DFT results

| formula | symmetry | system | experimental value | theory | remark | result |
|---|---|---|---|---|---|---|
| tetragonal Pb3CdSe4 | I4/mmm, tetragonal | at 6 GPa | - | PBEsol | - | volume per atom 25 Å^3/atom |
| rhombohedral LaLuCu2O6 | R32, rhombohedral | at 12 GPa | - | sX-LDA | - | theoretical bandgap 0.0 eV |
| cubic V6CuCo | Pm-3, cubic | - | - | BEEF-vdW | - | enthalpy of formation -0.1 eV per atom |
| layered lithium chromium oxide | R-3m, rhombohedral | - | volume 8.76 Å³/atom (diffraction) | MACE-MPA-0 (machine-learned potential) | not the ground state | volume per atom 9 Å^3/atom |
| kotulskite (palladium monotelluride) | P6_3/mmc, hexagonal | - | - | r2SCAN | without LO-TO splitting | highest-frequency Γ mode without LO–TO splitting 166 1/cm |
| CsKGe2H6 | Pm | - | - | vdW-DF3-opt2 | - | harmonic average of the effective mass of holes over crystal directions 1.184 m₀ |
| TaAl2 | Fddd | - | - | HSE06 | - | average DOS within approximately ±0.2 eV of the Fermi level 0.680 states/eV per atom; relative energy E_rel (reference: P6422 structure) -22.68 meV per atom |
| Sm2MnIr2 | C2/m | - | - | HSE06 | - | magnetic moment per atom 2.2 Bohr magnetons per atom |
| trigonal Zn6SSe4Te | P3m1, trigonal | - | - | PBEsol | - | enthalpy of formation -0.6 eV per atom |
| SrAuAl | Pnma | - | - | MACE-MPA-0 (machine-learned potential) | - | GH 21.53 GPa; Young's modulus (Voigt–Reuss–Hill average) 55.98 GPa; Poisson's ratio (Voigt–Reuss–Hill average) 0.300; longitudinal wave velocity of the polycrystalline aggregate 3.248 km s⁻¹; transverse wave speed cT in a polycrystalline solid 1.736 km s⁻¹; Debye temperature from elastic wave velocities 199.8 K |
| rhombohedral cesium cyanide (CsCN) | R3m, rhombohedral | - | - | LDA | - | conduction-band effective mass 0.65 m₀ |
| orthorhombic Ce2GaAl4Si | Amm2, orthorhombic | - | - | r2SCAN | - | average DOS within approximately ±0.2 eV of the Fermi level 1.237 states/eV per atom; GH 51.37 GPa; Young's modulus (Voigt–Reuss–Hill average) 126.2 GPa; Poisson's ratio (Voigt–Reuss–Hill average) 0.228; longitudinal wave velocity of the polycrystalline aggregate 5.354 km s⁻¹; transverse wave speed cT in a polycrystalline solid 3.179 km s⁻¹ |
| tetragonal Mn2Ir2Co2GaSi | P-4m2, tetragonal | biaxial ε∥ = +1.5%, (001) plane | - | HISS | - | volume per atom 13 Å^3/atom |
| orthorhombic IrNiZn6 | Pmm2, orthorhombic | - | - | r2SCAN | - | Debye temperature from elastic wave velocities 316.2 K |
| RuRhCo2Al4 | I4/mmm | +0.75% biaxial strain in the (001) plane | - | PBEsol | - | average DOS within approximately ±0.2 eV of the Fermi level 0.292 states/eV per atom; energy relative to the unstrained structure 1.704 meV per atom; mean biaxial stress (tension positive) 2.896 GPa |
| cubic Co2AlGe | Fm-3m, cubic | - | - | rSCAN | - | average DOS within approximately ±0.2 eV of the Fermi level 0.270 states/eV per atom; average vF 7.136 10⁵ m/s; electron spin polarization in an energy window around EF 45.42 %; maximum atom-resolved spin moment 0.777 μB |
| tetragonal Ru2NiPdSi2 | P4/mmm, tetragonal | - | - | LAK | doubtful: it includes the strain energy of another functional's geometry | enthalpy of formation -0.2 eV per atom |
| trigonal TiNbNi2Zn2 | P-3m1, trigonal | biaxial ε∥ = +1.5%, (0001) plane | - | PBEsol | - | average DOS within approximately ±0.2 eV of the Fermi level 0.482 states/eV per atom; energy relative to the unstrained structure 5.905 meV per atom; mean biaxial stress (tension positive) 5.380 GPa |
| RbNa5As2 | Immm | - | - | PET-OMat-S (machine-learned potential) | - | GH 7.14 GPa; Young's modulus (Voigt–Reuss–Hill average) 18.23 GPa; Poisson's ratio (Voigt–Reuss–Hill average) 0.276; longitudinal wave velocity of the polycrystalline aggregate 3.226 km s⁻¹; transverse wave speed cT in a polycrystalline solid 1.795 km s⁻¹; Debye temperature from elastic wave velocities 185.9 K |
| monoclinic CrAuTe4 | P2/m, monoclinic | - | - | mTASK | - | magnetic moment per atom 0.0 Bohr magnetons per atom |
| tetragonal Ru4Ni3 | I4/mmm, tetragonal | - | - | r2SCAN | - | average DOS within approximately ±0.2 eV of the Fermi level 1.282 states/eV per atom |
| trigonal GaBN2 | P3m1, trigonal | - | - | G0W0+BSE | - | n_BSE(589 nm) 2.371 |
| Kr | P63/mmc | - | - | PET-MAD-S 1.6+D3(BJ) (machine-learned potential) | - | volume per atom 47 Å^3/atom |
| cubic SiC2N4 | Pn-3m, cubic | - | - | PBEsol | - | volume per atom 21 Å^3/atom |
| monoclinic Mg6Te5Se | C2/m, monoclinic | - | - | r2SCAN | - | compression modulus 52 GPa |
| Cu9InSn2 | P-6m2 | - | - | PET-OMat-S (machine-learned potential) | - | frequency of the lowest Γ-point optical mode (negative values denote imaginary frequencies) 27.46 1/cm |
| hexagonal Pd6SiC2 | P-6, hexagonal | - | - | PET-MAD-S 1.6 (machine-learned potential) | - | elastic constant C11 141.2 GPa; elastic constant C12 146.2 GPa; elastic constant C13 118.9 GPa; elastic constant C33 282.6 GPa; elastic constant C44 29.17 GPa |
| monoclinic sodium octafluorotantalate (Na3TaF8) | C2/c, monoclinic | - | - | GW (G₀W₀@PBE) | - | theoretical minimum vertical band gap 9.082 eV |
| cubic YCdAl4 | F-43m, cubic | - | - | LDA | - | average DOS within approximately ±0.2 eV of the Fermi level 0.718 states/eV per atom |
| cubic plutonium dodecaboride (PuB12) | Fm-3m, cubic | - | - | PBEsol+SOC | - | magnetic moment per atom 0.3 Bohr magnetons per atom |
| MgZn3Se4 | P-43m | - | - | HSE06 | - | theoretical minimum vertical band gap 2.577 eV; harmonic average of the effective mass of holes over crystal directions 0.339 m₀; GH 25.07 GPa; Young's modulus (Voigt–Reuss–Hill average) 65.80 GPa; elastic constant C11 79.36 GPa; elastic constant C12 47.92 GPa |
| tetragonal carbon ditelluride (CTe2) | P4_2/mnm, tetragonal | - | - | HLE16 | - | conduction-band effective mass 1.07 m₀ |